Computed values

formula & symmetry & case & functional & remark & result & measured \\
\hline
CdZnGe2O6 & R3 & - & r2SCAN+D3(BJ) & doubtful: it includes the strain energy of another functional's geometry & formation energy -1.72 eV/atom & - \\
Cs₃Bi₂ & C2/c & +0.5% uniaxial strain along [100] & DFT (PBEsol) & - & lattice constant a 9.962 Å; lattice constant b 10.32 Å; lattice constant c 10.01 Å; density 5.457 g/cm³; mean distance to the nearest neighbour 3.501 Å; shortest distance from Bi to its first shell of neighbours 2.940 Å & Cs3Bi2 (C2/c): a = 10.078, b = 10.321, c = 10.145 Å (on the paper's own axes) \\
ordered NbW₀.₅Mo₀.₅ & P2/m & - & DFT-LDA & - & shortest distance from W to its first shell of neighbours 2.747 Å; longest distance from W to its first shell of neighbours 2.753 Å & - \\
CuZnVO4 & P4122 & - & PBE+U & - & lattice constant a 5.988 Å; lattice constant c 8.532 Å & - \\
ordered Cd₀.₃₇₅Zn₀.₆₂₅S₀.₆₂₅Se₀.₃₇₅ & Cm & -0.8% uniaxial strain along [010] & DFT (PBE) & - & volume 23.5 Å³/atom & - \\
CrNiB₈ & C2/m & - & PET-OMat-S (machine-learned potential) & - & shear modulus (Hill average) 154.8 GPa; Young's modulus (Hill average) 382.0 GPa; Poisson's ratio (Hill average) 0.234; longitudinal speed of sound in a polycrystal 10.14 km/s; transverse speed of sound in a polycrystal 5.972 km/s; elastic Debye temperature 1005 K & - \\
CoNi3Ge2Si2 & Pm & on the lattice of PdNi3Ge2Si2 & DFT (PBEsol) & - & mean distance to the nearest neighbour 2.322 Å; mean distance from the Co site to its 10 nearest neighbours 2.538 Å & - \\
TiNi₂AuZn₂ & P4mm & - & DFT (PBE) & - & volume 13.9 Å³/atom & - \\